{"formula": "CuSbSeTe", "sg": "P3m1", "xc": "DFT (PBE)", "computed band gap [eV]": 0.0}
{"formula": "rhombohedral RuCoNiPdSi₈", "sg": "R3m, #160", "xc": "r2SCAN+rVV10", "computed band gap [eV]": 0.0}
{"formula": "tetragonal germanium dioxide", "xc": "DFT (LDA)", "computed band gap [eV]": 2.0, "lab value": "band gap 4.68 eV (rutile)"}
{"formula": "rhombohedral LaY₄P₅", "sg": "R-3m, #166", "xc": "DFT (r2SCAN)", "computed band gap [eV]": 0.0}
{"formula": "In3GaP4", "sg": "Amm2", "case": "+1.5% biaxial strain in the (001) plane", "xc": "DFT (LDA)", "computed band gap [eV]": 0.4, "lab value": "In0.75Ga0.25P (P63mc): band gap 1.6 eV (nanostructure, 10 K, photoluminescence assigned to band-to-band emission)"}
{"formula": "zinc telluride", "xc": "GW (G0W0@PBE)", "computed band gap [eV]": 1.8, "lab value": "band gap 2.26 eV (cubic, 300 K)"}
{"formula": "thortveitite-type magnesium pyroarsenate", "case": "+3% biaxial strain parallel to (010)", "xc": "DFT (PBEsol)", "computed band gap [eV]": 2.9}
{"formula": "monoclinic HfZrSe₄", "sg": "Pc, #7", "case": "+1% biaxial strain parallel to (010)", "xc": "HSE06@PBE", "computed band gap [eV]": 1.7}
{"formula": "Mo2S3Te", "sg": "P3m1", "xc": "GW (G0W0@PBE)", "computed band gap [eV]": 0.8}
{"formula": "In5PAs4", "sg": "I-4m2", "case": "+1.5% biaxial strain in the (001) plane", "xc": "hybrid DFT (HSE06)", "remark": "doubtful: the step to a band edge, which was taken from another method's bands, may not hold here", "computed band gap [eV]": 0.0}
{"formula": "orthorhombic GaAlPAs", "sg": "Pmm2, #25", "case": "-0.8% uniaxial deformation along [010]", "xc": "WC", "computed band gap [eV]": 1.1}
{"formula": "rhombohedral KO₃Br", "sg": "R3m, #160", "xc": "GW (G0W0@PBE)", "computed band gap [eV]": 6.7}
{"formula": "paraelectric SnPS₃", "case": "+0.75% biaxial strain parallel to (001)", "xc": "WC", "computed band gap [eV]": 1.7}
{"formula": "h-gallium telluride", "xc": "hybrid DFT (HSE06)", "computed band gap [eV]": 0.7, "lab value": "GaTe (P63/mmc): smallest direct gap 1.45 eV (film, optical transmission)"}
{"formula": "CrTaS₄", "case": "2D sheet", "xc": "DFT (PBE)", "remark": "not the ground state", "computed band gap [eV]": 0.0}
{"formula": "cubic BaTiO3", "sg": "Pm-3m", "case": "+1.5% biaxial strain in the (110) plane, other dimensions held", "xc": "hybrid DFT (HSE06)", "computed band gap [eV]": 2.9, "lab value": "unstrained BaTiO3 (Pm-3m): band gap 3.41 eV (thermal gap from high-temperature equilibrium conductivity (above 600 C), conductivity minimum vs PO2)"}
{"formula": "orthorhombic AlB₃As₄", "sg": "Imm2, #44", "xc": "HSE06@PBE", "computed band gap [eV]": 0.9}
{"formula": "rhombohedral Cu₂Bi₂SbNCl₂", "sg": "R3m, #160", "case": "pressurized to 1.5 GPa", "xc": "DFT (r2SCAN)", "computed band gap [eV]": 0.0}
{"formula": "Ti₄S₄Te₃Se", "case": "2D sheet, biaxial strain ε∥ = +1.2%", "xc": "DFT (PBE)", "computed band gap [eV]": 0.0}
{"formula": "tetragonal Ge₂SiN₄", "sg": "I-42d, #122", "case": "+3% uniaxial deformation along [100]", "xc": "HSE06@PBE", "computed band gap [eV]": 3.6}
{"formula": "rhombohedral InGaO₃", "sg": "R3c, #161", "xc": "PBE0", "computed band gap [eV]": 4.1, "lab value": "InGaO3 (β-Ga2O3 type, C2/m): band gap 3.3 eV (approximate)"}
{"formula": "tetragonal Cu₂PbGeS₄", "sg": "I-4, #82", "case": "+2.4% (001) biaxial strain, out-of-plane dimension fixed", "xc": "hybrid DFT (HSE06)", "computed band gap [eV]": 1.4, "lab value": "unstrained Cu2PbGeS4 (phase not stated): band gap 1.55 eV (trigonal)"}
{"formula": "LiMgAs", "sg": "P4/nmm", "case": "on the lattice of LiMgSb", "xc": "DFT (PBEsol)", "computed band gap [eV]": 0.0}
{"formula": "ZrGa", "sg": "Pnma", "xc": "DFT (PBEsol)", "computed band gap [eV]": 0.0}